First-principles data

[PBEsol] YPd5Se (P4/mmm), +1.5% uniaxial strain along [001]: volume per atom = 16.8 Å3/atom
[r2SCAN] Y8AsPS4 (No. 38): volume per atom = 23.2 Å3/atom
[optPBE-vdW] Zr2WAl (No. 123): volume per atom = 19.4 Å3/atom
[OFR2] CePtSi (No. 109), external pressure of 4.5 GPa: volume per atom = 19.7 Å3/atom
[r2SCAN] InGa3Al4Sb8 (No. 160): volume per atom = 30.0 Å3/atom
[r2SCAN] Zr2AlO5 (No. 63): volume per atom = 12.5 Å3/atom
[SevenNet-0 (machine-learned potential)] MgZnSiAl2 (No. 107), under uniaxial strain of +2% in the [110] direction: volume per atom = 18.0 Å3/atom
[r²SCAN+D3(BJ)-ATM] La4In2O (No. 139): volume per atom = 29.9 Å3/atom
[MACE-MPA-0 (machine-learned potential)] NbPd3Pt5 (No. 44): volume per atom = 15.7 Å3/atom
[rVV10] C4H4I2ZnN2 (Imma), at 1.5 GPa: volume per atom = 14.1 Å3/atom
[PET-OMAD-S (machine-learned potential)] La4ZnAg2Ga (No. 160), R3m atomic arrangement with 25% mixed pairs: volume per atom = 25.9 Å3/atom
[PBEsol] Zr4NiGaN2 (P-6m2): volume per atom = 15.1 Å3/atom
[PET-MAD-S 1.6 (machine-learned potential)] WTi2Ge2Si4 (No. 12): volume per atom = 14.4 Å3/atom
[PBEsol] CsSrH3 (Pm-3m): volume per atom = 22.1 Å3/atom
[PET-OMat-S (machine-learned potential)] SrGe2Te3 (P-3m1): volume per atom = 30.9 Å3/atom
[r2SCAN] Co6CuAg (No. 25), external pressure of 10 GPa: volume per atom = 11.2 Å3/atom
[r2SCAN] ZrTi3Ni4In2Sb2 (C2): volume per atom = 17.6 Å3/atom
[PBEsol] WSi3C4 (R3m): volume per atom = 10.9 Å3/atom
[PBEsol] Mg2Cd3ZnS6 (P2/m): volume per atom = 18.4 Å3/atom
[MACE-MPA-0 (machine-learned potential)] In2SnGeO7 (No. 8): volume per atom = 14.3 Å3/atom
[PBEsol] Pd2Pt6In (No. 44), ε_biax = +0.75% in the (100) plane: volume per atom = 15.3 Å3/atom
[r2SCAN] K2TiN2 (No. 164): volume per atom = 18.5 Å3/atom
[SevenNet-0 (machine-learned potential)] YNiCu (No. 51) (remark: doubtful: it relaxed to a cell whose proportions differ from the given one's by over 8%): volume per atom = 17.4 Å3/atom
[PBEsol] Li3AgI4 (Pc): volume per atom = 32.1 Å3/atom
[r²SCAN+SOC] Hf2GaC (No. 160), external pressure of 8 GPa: volume per atom = 15.4 Å3/atom
[PBEsol] Ba2Li6In (No. 164), under uniaxial strain of -3% in the [0001] direction: volume per atom = 27.6 Å3/atom
[rVV10] C9H11NO3 (No. 1), external pressure of 1 GPa: volume per atom = 8.5 Å3/atom; vs measured: C9H11NO3 (P1) at ambient pressure: volume 9.32 Å³/atom (173 K, diffraction)
[r²SCAN+D3(BJ)] Pt3SSe5 (P31m): volume per atom = 20.6 Å3/atom
[PET-OMat-S (machine-learned potential)] Ti4Rh4As3P (No. 6): volume per atom = 14.9 Å3/atom
[HSE06] AlGaSe3 (No. 25): volume per atom = 25.6 Å3/atom
[r2SCAN] RhCoRu2Ni2 (No. 8) (remark: doubtful): volume per atom = 12.3 Å3/atom
[r2SCAN] NbZrW2C4 (No. 2): volume per atom = 11.1 Å3/atom